Computed values

Crystal & Symmetry & Case & Functional & Remark & Result & experiment \\
\hline
Ge2Sb2Se2S3 & Cm & - & LDA & - & energy of formation -0.27 eV per atom & - \\
Ga2NP (11-20) surface & P3m1 & 5.3 Å slab & PBEsol & - & surface energy 0.68 J/m² & - \\
Li2CaGeO4 (1 0 0) surface & I-42m & 10.3 Å slab & PBEsol & - & ionization potential 7.03 eV & - \\
PdSe2 (0 0 1) surface & Pa-3 & 6.3 Å slab & rev-vdW-DF2 & doubtful: it includes the strain energy of another functional's geometry & surface energy 0.47 J/m² & - \\
In2PSb (11-20) surface & R-3m & 8.0 Å slab & PBE & - & surface energy 0.45 J/m² & - \\
TiNbGe2 (0 1 0) surface & Cmmm & 9.4 Å slab & r2SCAN & doubtful: it includes the strain energy of another functional's geometry & surface energy 1.05 J/m² & - \\
Ta2V & I4/mmm & neutral Ta vacancy, 27-atom cell, Ta-rich & PBEsol & - & defect formation energy 3.30 eV & - \\
Nb2InC MAX phase & - & neutral vacancy on the niobium sublattice (V(Nb)), 32 atoms/cell & r2SCAN & - & density of states within about 0.4 eV of the Fermi level 0.437 states/eV per atom & - \\
η-Hf3N2 & R-3m & neutral vacancy on the hafnium sublattice (V(Hf)) (6-fold site), N-rich limit, 35-atom supercell & PET-OMat-S (machine-learned potential) & - & defect formation energy 0.81 eV & - \\
Pb5S4Te & I4/m & neutral tellurium-on-sulfur antisite defect (Te(S)), 30 atoms/cell & HSE06@PBE & - & theoretical widest gap near the Fermi level 0.547 eV; theoretical gap between filled and empty levels 0.547 eV & - \\
HfSTe & P3m1 & - & vdW-DF-C09 & - & volume 25.4 Å³ per atom & - \\
Zr2N (1 0 0) surface & P42/mnm & 8.1 Å slab & PBEsol & - & surface energy 2.58 J/m² & - \\
ZrPtSn (1 1 0) surface & F-43m & 6.8 Å slab & PBE & - & work function 4.20 eV & - \\
Sc2MgO4 & Fd-3m & neutral vacancy on the oxygen sublattice (V(O)), 28 atoms/cell & HSE06 & - & theoretical widest gap near the Fermi level 3.223 eV; theoretical gap between filled and empty levels 2.145 eV & - \\
ScIn2AlGa2N6 & Cm & - & PBE & - & mean electron mass 0.17 electron masses & - \\
TaMo4 & Fmmm & (010) surface, 8.9 Å film & PBE & doubtful: it includes the strain energy of another functional's geometry & surface energy 2.70 J/m² & - \\
CaLiAs (10-10) surface & P-62m & 12.4 Å slab & r2SCAN & - & theoretical band gap 1.18 eV & - \\
TiSnGeSiO8 & P1 & - & r2SCAN & - & volume 18.3 Å³ per atom & - \\
MgZnO2 (0 1 0) surface & Pmc21 & 16.8 Å slab & PBEsol & - & ionization potential 5.16 eV & - \\
GaTe & R3m & sheet, 1 layer thick & HSE06@PBE & - & theoretical band gap 2.12 eV & GaTe (C2/m): band gap 1.67 eV (nanostructure, 4 layers, room-temperature photoluminescence peak) \\
AlCu & - & (11-20) film, about 10 Å thick, with Sn for the outermost Al & r2SCAN+D3(BJ) & - & work function 4.42 eV & - \\
HfMoCo4 & F-43m & neutral Co vacancy, 24-atom cell & PBEsol & - & mean outward shift of the defect site's first shell of neighbours -0.001 Å; largest shift of a host atom 0.172 Å & - \\
In2TeSe & Cm & sheet, 1 layer thick & PBE+D3 & doubtful & ionization potential 5.61 eV & - \\
HfTiN2 & P4/mmm & (110) surface, 8.8 Å film & PBE & - & density of states within about 0.2 eV of the Fermi level 0.513 states/eV per atom & - \\
B3PN2 & - & sheet & CHGNet 0.3.0 (machine-learned potential) & doubtful: the cell and its end members may not have kept one structure & energy of mixing from BN and BP as such sheets 311.2 meV/atom & - \\
Y4As3F3 & P2/m & oxygen atom occupying a fluorine lattice site (O(F)) (2-fold site), 16.7% O substitution & PBE & doubtful & net spin moment of the cell 0.330 μB; largest spin moment on one atom 0.042 μB & - \\
ThRh2Si2 & I4/mmm & aluminum atom occupying a silicon lattice site (Al(Si)), 1 of 10 replaced & r2SCAN & - & substitution energy 0.42 eV & - \\
Ta3Nb2VC3 & P3m1 & scandium atom occupying a niobium lattice site (Sc(Nb)) (site 1 of 2), 1 of 8 replaced & PBE & doubtful: it includes the strain energy of another functional's geometry & substitution energy 0.47 eV & - \\
SiGe & R3m & phosphorus atom occupying a silicon lattice site (P(Si)) (next to 1 Ge and 3 Si), biaxial ε∥ = +0.5% in (0001) ({111} in cubic indices), 6.25% P & PW91 & - & theoretical widest gap near the Fermi level 0.321 eV; theoretical gap between filled and empty levels 0.000 eV & Si0.5Ge0.5 (alloy, amorphous): optical gap 1.43 eV (film, hydrogenated a-Si,Ge:H, about 50 at.% Ge, magnetron sputtered, Tauc plot) \\
Ta3AlC2 MAX phase & - & - & PBEsol & - & density of states within about 0.4 eV of the Fermi level 0.195 states/eV per atom & - \\
rock-salt ScN & Fm-3m & - & PET-MAD-S 1.6 (machine-learned potential) & - & energy of formation -2.23 eV per atom & formation enthalpy -297.9 kJ/mol (NaCl type, 298 K) \\
Pt4SSe7 & Pm & sheet, N = 2 layers & LDA & - & theoretical band gap 0.42 eV & - \\